Within r²SCAN, Bi2S3O10 (C2/c) is found to have a volume per atom of 13.9 Å3/atom.
Within PET-OMat-S (machine-learned potential), K2SnHfSe4 (Imma) is found to have a volume per atom of 28.6 Å3/atom.
Within PBEsol, MgZr2Pt9 (P4/mmm) (biaxial ε∥ = -1%, (110) plane) is found to have a volume per atom of 15.4 Å3/atom.
Within PBEsol, Sc2IrRuCo4C2 (I4/mmm) is found to have a volume per atom of 11.6 Å3/atom.
W2MoSe4Te2 (P3m1) (biaxial ε∥ = +0.75%, (0001) plane) was studied in SevenNet-0+D3(BJ) (machine-learned potential), where its volume per atom equals 22.1 Å3/atom.
Within SevenNet-l3i5 (machine-learned potential), AuSnSb (P3m1) is found to have a volume per atom of 25.9 Å3/atom.
Within rev-vdW-DF2, PtSCl2 (P-1) (biaxial ε∥ = -1.2%, (100) plane) is found to have a volume per atom of 22.3 Å3/atom.
MgV2P2O10 (C2/m) (under uniaxial strain of -1% in the [010] direction) was studied in PBEsol, where its volume per atom equals 11.6 Å3/atom.
Experimentally, C6H3F3 (C2/c) has a volume of 11.65 Å³/atom (233 K, diffraction). Within HSE06+D3, C6H3F3 (C2/c) is found to have a volume per atom of 11.1 Å3/atom.
Within HSE06, AuAlTiSe4 (I-4) is found to have a volume per atom of 25.8 Å3/atom.
Measurements on unstrained Se (P3221) find a volume of 27.10 Å³/atom (diffraction). trigonal Se (under uniaxial strain of +1.5% in the [11-20] direction) was studied in rev-vdW-DF2, where its volume per atom equals 25.4 Å3/atom.
Within PET-OMat-S (machine-learned potential), In3Ga2BSb6 (P3m1) (biaxial ε∥ = +1%, (11-20) plane) is found to have a volume per atom of 31.6 Å3/atom.
Within r²SCAN, Na2SrBe2F8 (R-3m) is found to have a volume per atom of 11.3 Å3/atom.
Within PET-OMat-S (machine-learned potential), Ta7Ni (Im-3m) is found to have a volume per atom of 17.3 Å3/atom.
Pb2Sn2HgS5 (Cm) (+0.5% biaxial strain in the (001) plane) was studied in PET-OMat-S (machine-learned potential), where its volume per atom equals 26.7 Å3/atom.
Mg2ZrGeO6 (R3) was studied in rigid-ion Morse (force field), where its volume per atom equals 10.6 Å3/atom.